Q: What does HSE06@PBE give for the (110) surface of HfZrO4 (I41/a) (3.6 Å film)?
A: The ionization energy is 7.4 eV.

Q: What does PBEsol give for a (1 1 0) slab of cubic CoRhFe2 (#225) (t_film = 6.1 Å)?
A: The specific surface energy is 2.4 J/m^2.

Q: What does PBE give for orthorhombic InScFeS4 (#74)?
A: The volume per atom is 21 Å³ per atom.

Q: What does PBE+U give for orthorhombic cupric selenate (#63)?
A: The largest on-site spin moment is 0.743 μB.
Experiment gives CuSeO4 (Pnma) an ordered moment of 0.9 μB (for Cu, give or take 0.1, at 7.2 K, by neutron diffraction, on a powder).

Task: estimate the rev-vdW-DF2 result for Sb substituting for Se in MoSSe (P-6m2) (under +2% of biaxial strain in the (0001) plane, 1 in 8).
Answer: lattice constant a 3.275 angstrom, c 12.76 angstrom, average distance from the impurity site to the 3 nearest atoms 2.781 angstrom and ΔV_atom/V_atom 1.257 %

Q: What does PET-MAD-S 1.6 (machine-learned potential) give for the point defect Y_{La} in rocksalt lanthanum monotelluride (1 in every 16 substituted)?
A: The substitution energy is 0.7 eV.

Task: estimate the PBE result for a (0 0 1) slab of orthorhombic cobalt monoboride (#62) (t_film = 5.8 Å) (remark: doubtful: it includes the strain energy of another functional's geometry).
Answer: specific surface energy 3.2 J/m^2

Task: estimate the MACE-MPA-0+D3(BJ) (machine-learned potential) result for rhombohedral Ta2LiKO6 (#146).
Answer: formation energy -2.8 eV per atom

Q: What does LDA give for a (1 1 0) slab of tetragonal SnPb4Se5 (#139) (t_film = 12.1 Å)?
A: The ionization energy is 4.5 eV.

Task: estimate the PBEsol result for rhombohedral GaInO3 (#161).
Answer: computed band gap 1.7 eV
Experimentally, GaInO3 (β-Ga2O3 type, C2/m) has a band gap of 3.3 eV (approximate).

Q: What does r²SCAN give for the point defect V_{Al}^0 (site 2 of 2) in rhombohedral SnAl2PbO6 (#146) (supercell size: 40 atoms, reference: pure elements)?
A: The defect formation enthalpy ΔH_f is 7.8 eV.

Q: What does PBE+D3(BJ) give for triclinic ordered ZrBr3.5Cl0.5 (#1)?
A: The density is 4.048 g cm⁻³, the mean distance to the closest neighbouring atom is 2.537 angstrom, the lattice constant a is 6.464 angstrom, the unit-cell edge length b is 6.625 angstrom, the c is 7.820 angstrom and the avg. NN distance (Cl) is 2.510 angstrom.

Task: estimate the PBEsol result for the (111) surface of Ni (Fm-3m) (10.0 Å film).
Answer: magnetization M 0.6 μB per atom

Task: estimate the r²SCAN result for a nanosheet of tetragonal CdPtSb3 (#107) (2-layer stack) (remark: doubtful).
Answer: E_vac − E_F 4.5 eV

Q: What does PBE give for a (0 1 0) slab of monoclinic GeSi2N4 (#11) (t_film = 5.9 Å)?
A: The ionization energy is 6.3 eV.

Q: What does r²SCAN give for a (1 1 0) slab of orthorhombic Al2CuIr (#67) (t_film = 10.8 Å)?
A: The E_vac − E_F is 4.8 eV.

Q: What does r²SCAN give for the (001) surface of B20 NiSi (P213) (6.7 Å film)?
A: The specific surface energy is 1.0 J/m^2.

Task: estimate the LDA result for a (10-10) slab of hexagonal CaLiP (#189) (t_film = 12.0 Å) (remark: doubtful: it includes the strain energy of another functional's geometry).
Answer: specific surface energy 1.1 J/m^2

Q: What does PBEsol give for In3P2Sb (P3m1) (remark: doubtful)?
A: The Hill-averaged shear modulus G_H is 22.12 GPa, the Young's modulus (Voigt–Reuss–Hill average) is 58.69 GPa, the elastic stiffness coefficient c11 is 86.73 GPa, the elastic stiffness coefficient c12 is 47.02 GPa, the elastic stiffness coefficient c13 is 32.97 GPa and the elastic stiffness coefficient c33 is 108.1 GPa.

Task: estimate the PBE result for the (11-20) surface of InAlPSb (P3m1) (6.5 Å film).
Answer: specific surface energy 0.5 J/m^2

Q: What does LDA give for the point defect V_{Pt}^0 in trigonal platinum diarsenide (#164) (As-rich limit, 27-atom supercell) (remark: doubtful: it includes the strain energy of another functional's geometry)?
A: The defect formation enthalpy ΔH_f is 1.0 eV.

Q: What does PBE give for a (1 1 0) slab of tetragonal PdCo2Mn (#99) (t_film = 7.8 Å)?
A: The density of states within about 0.2 eV of the Fermi energy is 0.906 states/eV per atom, the spin polarization P close to the Fermi level is -54.86 % and the largest on-site spin moment is 3.988 μB.

Task: estimate the MACE-MPA-0 (machine-learned potential) result for trigonal GaAl5As6 (#157).
Answer: volume per atom 24 Å³ per atom

Q: What does PBEsol give for a (11-20) slab of trigonal AlBP2 (#156) (t_film = 7.0 Å)?
A: The specific surface energy is 0.7 J/m^2.

Q: What does PBEsol give for a neutral Mg vacancy in MgInAlO4 (Imma) (28-atom cell, from the pure elements)?
A: The defect formation enthalpy ΔH_f is 8.5 eV.

Q: What does mBJ give for monoclinic SnHfGeSiO8 (#5)?
A: The computed band gap is 4.5 eV.

Task: estimate the PBEsol result for a (0 1 0) slab of monoclinic ordered Zr0.5Ti0.5Si (#11) (t_film = 5.5 Å).
Answer: specific surface energy 2.1 J/m^2

Task: estimate the PBEsol result for the point defect N_{O} (site 1 of 3) in monoclinic GeSi2O6 (#5) (doped with 16.7% nitrogen).
Answer: net spin magnetic moment per cell 1 μB and largest on-site spin moment 0.726 μB

Task: estimate the PET-OMat-S+D3(BJ) (machine-learned potential) result for a sheet of BaSnF4 (P4/nmm) (1 layer).
Answer: energy of cleavage 0.3 J/m^2

Task: estimate the PBEsol result for a (1 1 0) slab of orthorhombic SnTiS4 (#74) (t_film = 12.5 Å).
Answer: ionization energy 6.0 eV

Task: estimate the TPSS result for a nanosheet of carbon.
Answer: E_vac − E_F 4.1 eV

Task: estimate the PBEsol result for Sb substituting for Mg in MgTe (I4/mmm) (under +1.5% of biaxial strain in the (001) plane, 12.5% Sb) (remark: doubtful).
Answer: net spin magnetic moment per cell 0.092 μB and largest on-site spin moment 0.017 μB